Computed values

According to r2SCAN, RuCo3NiSi10 (Imm2) (+3% biaxial strain in the (001) plane) has a V/N of 13.4 A^3/atom. At the PBEsol level, bct Sn (I4/mmm) shows a V/N of 26.1 A^3/atom. Experimentally, Sn (I4/mmm) has a volume of 29.51 Å³/atom (diffraction). At the SevenNet-0 (machine-learned potential) level, cobalt sulphate (Cmcm) shows a V/N of 11.5 A^3/atom. Experiment gives CoSO4 (Pnma) a volume of 11.45 Å³/atom (diffraction). At the LDA level, cubic titania (Fm-3m) shows a V/N of 8.9 A^3/atom. When TiO2 (P42/mnm) is measured, the volume is 10.38 Å³/atom (diffraction). At the PBEsol level, HfZrGeO6 (P3m1) shows a V/N of 10.2 A^3/atom. According to PBEsol+D3, CdZnTe2 (P3m1) has a V/N of 30.9 A^3/atom. According to PBEsol, NiAs-type nickel monosulfide ((11-20) biaxial strain, ε = -1.2%) has a V/N of 12.6 A^3/atom. Measurements on unstrained NiS (P63/mmc) find a volume of 13.60 Å³/atom (diffraction). According to GFN1-xTB (tight binding), AlB₅N₃P₃ (Amm2) (at p = 6 GPa) has a V/N of 11.1 A^3/atom. According to LDA, zirconium(IV) sulfide (P-3m1) has a V/N of 21.0 A^3/atom. At the PBEsol level, titanium niobium germanide (TiNbGe₄) (F222) (at p = 5 GPa) shows a V/N of 15.2 A^3/atom. According to PBEsol, D03 Cu₃Al (Fm-3m) (at p = 12 GPa) has a V/N of 11.2 A^3/atom. At the PBEsol level, zirconium ruthenium silicide (ZrRuSi) (P-62m) ((11-20) biaxial strain, ε = +1%) shows a V/N of 15.8 A^3/atom. Measurements on unstrained ZrRuSi (P-62m) find a volume of 15.78 Å³/atom (diffraction). According to WC, Ni₂MnTl intermetallic (Fm-3m) has a V/N of 13.7 A^3/atom. According to PBE+D3(BJ), In₂Se₂HI (Pmm2) has a V/N of 22.7 A^3/atom. According to PBE, lithium copper titanium sulfide (LiCuTi₄S₈) (F-43m) (-2% strain applied along the [111] axis) has a V/N of 18.1 A^3/atom. According to PBE+U, zinc iron iridium oxide (Zn₂Fe₂Ir₂O₉) (P-3c1) has a V/N of 10.8 A^3/atom. According to PET-OMat-S (machine-learned potential), titanium yttrium aluminum oxide (TiYAl₂O₆) (P-3m1) has a V/N of 11.0 A^3/atom. According to LDA, Ca2YTaF12 (C222) has a V/N of 12.4 A^3/atom. According to r2SCAN, PbCd₂SeTe₂ (Imm2) (at p = 4 GPa) has a V/N of 33.7 A^3/atom. At the PET-OMat-S (machine-learned potential) level, tetragonal Ruddlesden–Popper La4310 ((001) biaxial strain, ε = -1.6%) shows a V/N of 12.1 A^3/atom. When unstrained La4Ni3O10 (Cmce) is measured, the volume is 12.16 Å³/atom (diffraction). At the LDA level, lead zirconium oxide (P4mm) ((001) biaxial strain, ε = +1.5%) shows a V/N of 14.3 A^3/atom. Measurements on unstrained PbZrO3 (Pbam) find a volume of 14.25 Å³/atom (300 K, diffraction). At the SevenNet-l3i5+D3(BJ) (machine-learned potential) level, α-quartz silicon dioxide (-1.2% strain applied along the [0001] axis) shows a V/N of 12.5 A^3/atom. Experimentally, unstrained SiO2 (P3221) has a volume of 13.03 Å³/atom (diffraction). According to r2SCAN+rVV10, In₃Al₃N₅P (P3m1) ((0001) biaxial strain, ε = +1.5%) has a V/N of 14.6 A^3/atom. According to PBEsol, tin zinc cadmium oxide (SnZn₂CdO₄) (Pm) has a V/N of 13.7 A^3/atom. At the PET-OMat-S+D3(BJ) (machine-learned potential) level, magnesium zinc hafnium oxide (MgZnHf₂O₆) (R3) shows a V/N of 11.5 A^3/atom. At the MACE-MPA-0+D3(BJ) (machine-learned potential) level, scandium gallium nitride (Sc₃GaN₄) (R-3m) shows a V/N of 10.7 A^3/atom. According to PBEsol, lithium indium vanadium oxide (Li₄InVO₆) (Cm) ((001) biaxial strain, ε = -1%) has a V/N of 11.4 A^3/atom. According to MACE-MPA-0 (machine-learned potential), beta-manganese dioxide (+1% strain applied along the [001] axis) has a V/N of 9.8 A^3/atom. Measurements on unstrained MnO2 (P42/mnm) find a volume of 9.24 Å³/atom (diffraction). According to PBEsol, iridium palladium nickel silicide (IrPdNi₂Si₄) (Pm) ((010) biaxial strain, ε = -2%) has a V/N of 13.0 A^3/atom. According to LDA, Mg₂Sc₂AlGaO₈ (Pm) (+0.8% strain applied along the [100] axis) has a V/N of 10.7 A^3/atom. At the GFN1-xTB (tight binding) level, Ge₇Sn (P3m1) shows a V/N of 25.2 A^3/atom. At the PBE+D3(BJ) level, tetradymite-type Sb₂SeTe₂ shows a V/N of 29.7 A^3/atom. As measured, it has a volume of 30.32 Å³/atom (302 K, diffraction).